DFT results

[r²SCAN] ZnSnO₂ [C2/m, no. 12]: formation energy = -1.39 eV/atom
[r²SCAN] Y2BiThO4 [P4/mmm]: formation energy = -3.40 eV/atom
[r²SCAN] TiRuSi [Pnma, no. 62]: net magnetic moment = 0.00 μB/atom
[anisotropic Eliashberg theory in r2SCAN] Cu₃GeSe₄ [I-42m, no. 121]: superconducting temperature by anisotropic Eliashberg theory in r2SCAN = 0.0 K
[r²SCAN] delafossite CuGaO₂: bulk modulus = 175 GPa; vs lab value: bulk modulus 202 GPa (delafossite, powder)
[r²SCAN] YB₂C₂ [P4/mbm, no. 127], spin-orbit: if heavy: phonon-limited resistivity at 300 K along the best direction in r2SCAN, with any correction for spin-orbit coupling = 16.71 μΩ cm, ratio of the highest to the lowest resistivity by direction in r2SCAN, with any correction for spin-orbit coupling = 1.03, phonon-limited resistivity at 77 K by Ziman's formula = 1.11 μΩ cm, rise of the phonon-limited resistivity with temperature at 300 K in r2SCAN, with any correction for spin-orbit coupling = 0.481 % per K, Drude lifetime of the electrons at 300 K in r2SCAN, with any correction for spin-orbit coupling = 10.6 fs, plasma energy in r2SCAN, with any correction for spin-orbit coupling = 5.22 eV
[r²SCAN] AuGe [Cmmm, no. 65]: root-mean-square Fermi velocity = 6.96 10⁵ m/s, plasma frequency along a = 3.53 eV, plasma frequency along b = 0.88 eV, plasma frequency along c = 4.50 eV
[r²SCAN] HfVMo [Imma, no. 74], (103) facet: surface energy = 2.57 J/m2